Crystal & Symmetry & System & observed & Functional & Remark & Result \\
\hline
trigonal Ge$_{2}$Al$_{2}$Se$_{5}$ & P-3m1 & - & - & rev-vdW-DF2 & - & calculated density 4.988 g cm⁻³; average nearest-neighbor distance ⟨d$_{NN}$⟩ 2.648 Å; lattice parameter along the a axis 3.801 Å; lattice parameter c 15.81 Å; mean radius of the first coordination shell around the selenium site 2.706 Å \\
In4TeSe2S & P3m1 & - & - & PBE+D3(BJ) & - & Voigt–Reuss–Hill shear modulus 12.88 GPa; E$_{Hill}$ 33.04 GPa; elastic stiffness c11 59.84 GPa; elastic stiffness c12 19.02 GPa; elastic stiffness c13 11.51 GPa \\
Fe2OTe & R-3m & - & - & MS2 & not the ground state & total magnetic moment per atom 1.5 μ_B/atom \\
hexagonal Ti$_{3}$Co$_{3}$Ge$_{2}$Si & P-62m & +1% biaxial strain in the (0001) plane & - & GGA-PBEsol & - & spin polarisation of the electronic states near the Fermi level 8.25 %; maximum spin magnetic moment on a single atom 0.228 μ_B; strain energy per atom 1.477 meV atom⁻¹; average in-plane normal stress (+ tensile, − compressive) 2.015 GPa \\
monoclinic ordered In$_{0.375}$Ga$_{0.375}$Al$_{0.25}$N & Cm & +1.5% biaxial strain in the (100) plane & - & PET-MAD-S 1.6 (machine-learned potential) & - & strain energy per atom 6.326 meV atom⁻¹; average in-plane normal stress (+ tensile, − compressive) 5.140 GPa \\
tetragonal Sc$_{2}$Ni$_{2}$Sn & P4/mbm & - & volume = 17.00 Å³/atom (diffraction) & GGA-PBE & - & average volume per atom 17 A^3/atom \\
trigonal ordered Si$_{0.5}$Ge$_{0.25}$Sn$_{0.25}$ & P3m1 & - & - & GGA-PBEsol & - & electronic DOS in a window of about ±0.2 eV centered on the Fermi energy 0.039 states/eV per atom \\
tetragonal K$_{2}$TaVO$_{6}$ & P4/mmm & - & - & PET-MAD-S 1.6 (machine-learned potential) & - & B$_{0}$ 187 GPa \\
IrCuAl & Fmmm & - & - & MACE-MPA-0 (machine-learned potential) & - & average volume per atom 14 A^3/atom \\
tetragonal TaCuCoAl & P4mm & - & - & GGA-PBEsol & - & B$_{0}$ 188 GPa \\
trigonal ordered Cd$_{0.5}$Hg$_{0.5}$S$_{0.5}$Te$_{0.5}$ & P3m1 & +1% uniaxial strain along [0001] & - & PBEsol+D3 & - & average volume per atom 29 A^3/atom \\
rhombohedral Mn$_{3}$Co$_{4}$ & R-3m & - & - & MEAM (force field) & - & average volume per atom 11 A^3/atom \\
monoclinic NbWAsP$_{3}$ & Cm & -1.2% biaxial strain in the (001) plane & - & revPBE & - & electronic DOS in a window of about ±0.2 eV centered on the Fermi energy 0.370 states/eV per atom \\
orthorhombic TiNbGe$_{2}$ & Cmmm & +1.2% shear strain between [010] and [001] & - & GGA-PBE & - & calculated E$_{g}$ 0.0 eV \\
rhombohedral GdGa$_{3}$B$_{3}$ & R3m & - & - & r²SCAN & doubtful: it includes the strain energy of another functional's geometry & formation energy from the elements 0.1 eV/atom \\
monoclinic ordered Ba$_{0.5}$Sr$_{0.5}$TiO$_{3}$ & Cm & +1% biaxial strain in the (001) plane & - & rigid-ion Morse (force field) & doubtful; without LO-TO splitting & highest optical phonon frequency at Γ 697 cm-1 \\